First-principles data

[r2SCAN] Sr3MgPt8 (space group R3m): shear modulus of elasticity = 53.7 GPa, Young's modulus E = 143 GPa, Poisson's ratio ν = 0.33, calculated density = 13.3 g/cm³, bulk modulus B = 139 GPa, elastic anisotropy index Aᵁ = 0.12
[r2SCAN] AlRh6V (space group P4/mmm): shear modulus of elasticity = 135 GPa, Young's modulus E = 345 GPa, Poisson's ratio ν = 0.28, calculated density = 10.7 g/cm³, bulk modulus B = 260 GPa, elastic anisotropy index Aᵁ = 0.82
[r²SCAN+rVV10] PdSb3 (space group Im-3): shear modulus of elasticity = 30.2 GPa, Young's modulus E = 80.4 GPa, Poisson's ratio ν = 0.33, calculated density = 7.40 g/cm³, bulk modulus B = 80.0 GPa, elastic anisotropy index Aᵁ = 0.32
[r2SCAN] Ge3Y2Zn6 (space group P-62m): shear modulus of elasticity = 55.5 GPa, Young's modulus E = 138 GPa, Poisson's ratio ν = 0.24, calculated density = 6.68 g/cm³, bulk modulus B = 88.9 GPa, elastic anisotropy index Aᵁ = 0.01
[r²SCAN+rVV10] TiAsTe4 (space group C2/m): shear modulus of elasticity = 16.7 GPa, Young's modulus E = 43.5 GPa, Poisson's ratio ν = 0.30, calculated density = 6.25 g/cm³, bulk modulus B = 33.5 GPa, elastic anisotropy index Aᵁ = 2.4
[r2SCAN] Mn4S8Y (space group R-3m): shear modulus of elasticity = 26.5 GPa, Young's modulus E = 67.6 GPa, Poisson's ratio ν = 0.28, calculated density = 3.44 g/cm³, bulk modulus B = 49.4 GPa, elastic anisotropy index Aᵁ = 0.14
[r²SCAN+U] Fe2O24P6Ti3V (space group P1): shear modulus of elasticity = 53.5 GPa, Young's modulus E = 142 GPa, Poisson's ratio ν = 0.33, calculated density = 3.29 g/cm³, bulk modulus B = 138 GPa, elastic anisotropy index Aᵁ = 0.38
[r2SCAN] NdCdTl (space group P63/mmc): shear modulus of elasticity = 35.3 GPa, Young's modulus E = 88.3 GPa, Poisson's ratio ν = 0.25, calculated density = 9.51 g/cm³, bulk modulus B = 56.5 GPa, elastic anisotropy index Aᵁ = 0.46
[r2SCAN] B4Ca2PtRh4 (space group Fmmm): shear modulus of elasticity = 91.8 GPa, Young's modulus E = 235 GPa, Poisson's ratio ν = 0.28, calculated density = 8.02 g/cm³, bulk modulus B = 175 GPa, elastic anisotropy index Aᵁ = 0.26
[r2SCAN] β-GeTa3: shear modulus of elasticity = 82.9 GPa, Young's modulus E = 220 GPa, Poisson's ratio ν = 0.33, calculated density = 14.8 g/cm³, bulk modulus B = 213 GPa, elastic anisotropy index Aᵁ = 0.20 [lab value: GeTa3 (Fe3P type, I-4): density = 14.83 g/cm³ (X-ray density, X-ray powder diffraction)]
[r2SCAN] Ca2Ge3InPt4 (space group P-4m2): shear modulus of elasticity = 18.4 GPa, Young's modulus E = 52.3 GPa, Poisson's ratio ν = 0.42, calculated density = 10.2 g/cm³, bulk modulus B = 108 GPa, elastic anisotropy index Aᵁ = 6.2
[r2SCAN] Fe2HfTi3 (space group P4/mmm): shear modulus of elasticity = 57.8 GPa, Young's modulus E = 147 GPa, Poisson's ratio ν = 0.27, calculated density = 7.80 g/cm³, bulk modulus B = 108 GPa, elastic anisotropy index Aᵁ = 0.17
[r2SCAN] CoFeNb4 (space group I422): shear modulus of elasticity = 53.1 GPa, Young's modulus E = 145 GPa, Poisson's ratio ν = 0.37, calculated density = 8.55 g/cm³, bulk modulus B = 180 GPa, elastic anisotropy index Aᵁ = 0.17
[r2SCAN] BaMgZn (space group C2/m): shear modulus of elasticity = 9.5 GPa, Young's modulus E = 25.0 GPa, Poisson's ratio ν = 0.32, calculated density = 3.92 g/cm³, bulk modulus B = 23.4 GPa, elastic anisotropy index Aᵁ = 2.8
[r2SCAN] Mg5Pt6Ti (space group Immm): shear modulus of elasticity = 67.1 GPa, Young's modulus E = 174 GPa, Poisson's ratio ν = 0.30, calculated density = 12 g/cm³, bulk modulus B = 146 GPa, elastic anisotropy index Aᵁ = 0.59
[r2SCAN] CoZr (space group Pnma): shear modulus of elasticity = 45.9 GPa, Young's modulus E = 122 GPa, Poisson's ratio ν = 0.33, calculated density = 7.66 g/cm³, bulk modulus B = 118 GPa, elastic anisotropy index Aᵁ = 0.62 [lab value: CoZr (Pm-3m): shear modulus = 49.2 GPa (polycrystal, 296 K, ultrasonic), Young's modulus = 132 GPa (polycrystal, 296 K, ultrasonic), Poisson's ratio = 0.338 (polycrystal, ultrasonic), density = 7.7 g/cm³, bulk modulus = 140 GPa (polycrystal, 296 K, ultrasonic)]
[r2SCAN] NaTl3Cu4Te2O12 (space group C2/m): shear modulus of elasticity = 28.1 GPa, Young's modulus E = 74.0 GPa, Poisson's ratio ν = 0.32, calculated density = 7.20 g/cm³, bulk modulus B = 63.7 GPa, elastic anisotropy index Aᵁ = 4.3
[r2SCAN] Ag2BaO4Si (space group I222): shear modulus of elasticity = 29.6 GPa, Young's modulus E = 80.3 GPa, Poisson's ratio ν = 0.35, calculated density = 6.28 g/cm³, bulk modulus B = 90.0 GPa, elastic anisotropy index Aᵁ = 0.52
[r2SCAN] CO7Sc2Si (space group P-1): shear modulus of elasticity = 73.7 GPa, Young's modulus E = 190 GPa, Poisson's ratio ν = 0.29, calculated density = 3.62 g/cm³, bulk modulus B = 150 GPa, elastic anisotropy index Aᵁ = 0.46
[r2SCAN] Rh4Cu3Ge (space group I4/mmm): shear modulus of elasticity = 70.7 GPa, Young's modulus E = 191 GPa, Poisson's ratio ν = 0.35, calculated density = 10.9 g/cm³, bulk modulus B = 214 GPa, elastic anisotropy index Aᵁ = 2.5
[r2SCAN] AsNa3 (space group Fm-3m): shear modulus of elasticity = 15.5 GPa, Young's modulus E = 39.1 GPa, Poisson's ratio ν = 0.26, calculated density = 2.70 g/cm³, bulk modulus B = 27.5 GPa, elastic anisotropy index Aᵁ = 5.1 [lab value: AsNa3 (P63/mmc): density = 2.37 g/cm³ (X-ray density); AsNa3 (α, P63/mmc): bulk modulus = 24.5 GPa]
[r2SCAN] Al3YZr5 (space group P6_3/mcm): shear modulus of elasticity = 56.7 GPa, Young's modulus E = 142 GPa, Poisson's ratio ν = 0.25, calculated density = 5.42 g/cm³, bulk modulus B = 96.1 GPa, elastic anisotropy index Aᵁ = 0.19
[r2SCAN] Bi2LaNa3S6 (space group C2/m): shear modulus of elasticity = 26.2 GPa, Young's modulus E = 65.4 GPa, Poisson's ratio ν = 0.25, calculated density = 4.63 g/cm³, bulk modulus B = 42.1 GPa, elastic anisotropy index Aᵁ = 0.35
[r²SCAN+U] MnO4Rh (space group P2_1/c): shear modulus of elasticity = 107 GPa, Young's modulus E = 280 GPa, Poisson's ratio ν = 0.30, calculated density = 6.24 g/cm³, bulk modulus B = 232 GPa, elastic anisotropy index Aᵁ = 3.0